First-principles data

## natisite-type Li2TiSiO5, (001) plane strained biaxially by +0.75%
PBEsol results
calculated smallest direct gap: 3.638 eV

## hexagonal VC (space group P6_3/mmc, no. 194), input structure: wurtzite (B4)
r2SCAN results
remark: doubtful: it includes the strain energy of another functional's geometry
energy relative to the rocksalt structure: 76.65 meV/atom

## cubic PbSe (space group F-43m, no. 216)
r2SCAN+rVV10 results
calculated smallest direct gap: 1.266 eV
measured: PbSe (rocksalt, Fm-3m): smallest direct gap = 0.29 eV (300 K, direct)

## fcc Ca (space group Fm-3m), at 4 GPa
MACE-MPA-0 (machine-learned potential) results
volume: 35.4 Å³/atom
measured: Ca (Fm-3m) at ambient pressure: volume = 43.34 Å³/atom (diffraction)